Calculated properties

compound & space group & case & theory & remark & result & experiment \\
\hline
trigonal AuSn2Sb2 & P-3m1 & at 2 GPa & PBE & - & average DOS within approximately ±0.2 eV of the Fermi level 0.516 states/eV per atom & - \\
monoclinic Fe2NiPdB4 & Pm & - & PBEsol & - & mean atomic volume 8.3 Å³/atom & - \\
orthorhombic TiNbO4 & Cmmm & - & RPBE & - & average DOS within approximately ±0.2 eV of the Fermi level 0.615 states/eV per atom & - \\
demicheleite-(I) (bismuth sulfide iodide) & - & uniaxial [100] strain of -4.5%, laterally clamped & r²SCAN+D3(BJ) & - & calculated lowest direct band-gap energy E_dir 2.053 eV & unstrained BiSI (Pnma): smallest direct gap 1.63 eV (room-temperature photoluminescence peak) \\
orthorhombic Sb2TiAlO6 & Pmm2 & - & PBEsol & - & average DOS within approximately ±0.2 eV of the Fermi level 0.200 states/eV per atom; spin polarisation of the electronic states near the Fermi level 54.34 %; maximum local spin moment 0.517 μB & - \\
rhombohedral SiGe & R-3m & - & MACE-MPA-0 (machine-learned potential) & without LO-TO splitting & maximum zone-center phonon frequency (no LO-TO splitting) 401 cm^-1 & Si0.5Ge0.5 (diamond-type random alloy, Fd-3m): highest zone-centre phonon 490 cm⁻¹ (film, 300 K, Raman scattering) \\
orthorhombic Na2NiO2 & Immm & - & vdW-DF-cx & - & mean atomic volume 12.5 Å³/atom & Na2NiO2 (Cmc21): volume 11.84 Å³/atom (diffraction) \\
orthorhombic Sr2Zr2As3Cl3 & Amm2 & - & PET-OMAD-S (machine-learned potential) & - & E_f -1.37 eV/atom & - \\